Crystal	Symmetry	Case	Functional	Remark	Result	measured
Cu4S3O	#121	pressurized to 7.5 GPa	HSE06	-	lowest zone-center optical phonon frequency (negative if imaginary) 95.92 1/cm	-
Ni4InSb	#12	-	PBEsol	-	heat of formation -0.1 eV per atom	-
LaYMn2Os2P4	#21	-	MACE-MPA-0 (machine-learned potential)	-	lowest zone-center optical phonon frequency (negative if imaginary) 56.21 1/cm	-
Pb7SSe5Te	R3m	-	HISS	-	calculated energy gap 0.8 eV	-
Au2CdSiTe4	#121	-	HSE06	-	calculated smallest direct gap 0.313 eV	-
Sr2PdSn3	#8	-	PBEsol	without LO-TO splitting	highest-frequency Γ mode without LO–TO splitting 153 1/cm	-
rutile GeO2	P42/mnm	+2.25% shear strain between [001] and [110]	HSE06	without LO-TO splitting	highest-frequency Γ mode without LO–TO splitting 867 1/cm	unstrained GeO2 (rutile-type, P42/mnm): highest zone-centre phonon 873 cm⁻¹ (300 K, micro-Raman spectroscopy)
GePTe3	#148	(0001) in-plane biaxial strain of -1.5%	PET-OMAD-S+D3(BJ) (machine-learned potential)	-	V/N 25 Å3/atom	-
1T-TiSe2	P-3m1	-	rVV10	-	DOS within ~0.2 eV of EF 0.337 states/eV per atom; ⟨vF⟩ 3.320 10⁵ m/s	-
LuTaSe4	P2/c	-3% uniaxial strain along [010], other dimensions held	HSE06	-	mean nearest-neighbour distance 2.551 Å; shortest Lu–neighbor distance in the first coordination shell 2.847 Å; distance from Lu to its farthest first-shell neighbor 2.982 Å	-
Co5Al3	#229	-	OFR2	-	DOS within ~0.2 eV of EF 0.659 states/eV per atom; spin polarization near EF -32.14 %; maximum spin magnetic moment on a single atom 1.887 μ_B	-
Rh2CuAl	Fm-3m	-	PET-OMat-S (machine-learned potential)	-	lowest zone-center optical phonon frequency (negative if imaginary) 168.4 1/cm	-